Simulation summary

Formula  Symmetry  Case  Functional  Remark  Result  expt.
ordered Zn₀.₅Cd₀.₅Sn₂O₃  Pm  at 2.5 GPa  r²SCAN  -  longest distance from Zn to its first shell of neighbours 2.068 Å; change in volume -7.651 %  -
C₄H₈N₂O₂Se  P-1  -  r2SCAN+rVV10  doubtful  hole mass (harmonic mean over directions) 3.429 m_e  -
CrMn₃Ni₂  Amm2  at 4 GPa  r²SCAN  -  volume 10.4 Å³/atom  -
MgGa₃  Pm-3m  -  LDA  without LO-TO splitting  highest zone-center phonon frequency 231 cm-1  -
B2 RuAl  Pm-3m  +3% shear strain between [001] and [110]  HSE06  -  theoretical band gap 0.00 eV  unstrained RuAl (Pm-3m): band gap = 0 eV (metallic, no gap)
PtNi2In  I-4m2  -  r²SCAN  -  formation energy -0.20 eV/atom  -
Nb₈Re  I4/mmm  at 4 GPa  r2SCAN+rVV10  -  volume 17.1 Å³/atom  -
Co₃Ir₃Al₅Ge  Cmm2  -  PBEsol  -  density of states within about 0.4 eV of the Fermi level 0.373 states/eV per atom; spin polarisation near the Fermi level 12.76 %; largest spin moment on one atom 0.586 μB  -
Co₅CuTi₆  Cmmm  +1% biaxial strain in the (100) plane  r²SCAN  doubtful  energy relative to the unstrained cell 2.398 meV/atom; mean in-plane stress, positive in tension 2.815 GPa  -
CdI2-type silicon(IV) sulfide  -  +2.25% shear strain between [0001] and [1-100]  rev-vdW-DF2  -  energy relative to the unstrained cell 0.305 meV/atom; shear stress 0.224 GPa  -
C6H14N2Te10  P-1  -  PBEsol  -  mean electron effective mass 0.48 m_e  -
Au₃In  I4/mmm  -  BEEF-vdW  -  volume 19.7 Å³/atom  Au3In (Pmmn): volume = 17.98 Å³/atom (diffraction)
Sc₄AsTeSeS  Imma  Imma order with 100% unlike pairs  PBEsol  -  volume 20.1 Å³/atom  -
Ni₈CuAu₃  P-6m2  -  PBEsol+DMFT  -  largest lasting moment of a d shell in the paramagnet 0.472 μB; largest instantaneous moment of a d shell 1.038 μB; mass enhancement of the quasiparticles 2.827  -
BaSiO3  R-3m  +1.5% biaxial strain in the (0001) plane, other dimensions held  rigid-ion Morse (force field)  -  energy relative to the unstrained cell 5.507 meV/atom; mean in-plane stress, positive in tension 4.586 GPa  -
L21 MnFe₂Si  -  +3% biaxial strain in the (001) plane  PBEsol  -  net magnetic moment 0.75 μB/atom  unstrained MnFe2Si (Fm-3m): saturation moment per atom = 0.525 μB (magnetization)
Mg₂Ti₄CN  P-3m1  -3% uniaxial strain along [0001]  PBEsol+DMFT  -  theoretical band gap 0.00 eV  -
Mg2LiAlTe4  I-42m  -  SevenNet-0 (machine-learned potential)  -  volume 32.6 Å³/atom  -
Li₆PO₅Br  F-43m  +1% biaxial strain in the (001) plane  HSE06  -  mean electron effective mass 0.54 m_e  -
ZnTl₃AsSe₄  P1  -  HSE06  -  theoretical smallest direct gap 0.746 eV  -
HfZr₂Co₉  R-3m  +1% biaxial strain in the (0001) plane  r²SCAN  -  strain normal to the (0001) plane -0.712 %  -
V₃Ta₅  P4/mmm  +2% biaxial strain in the (001) plane  PET-OMat-S (machine-learned potential)  -  volume 16.7 Å³/atom  -
hexagonal Ge2Bi2Te5  P-3m1  -0.8% biaxial strain in the (0001) plane  PBE0@PBE  -  theoretical band gap 1.59 eV  -
Co₅PbGe  P4/mmm  -  HSE06  doubtful: the cell isn't fully relaxed  net magnetic moment 1.39 μB/atom  -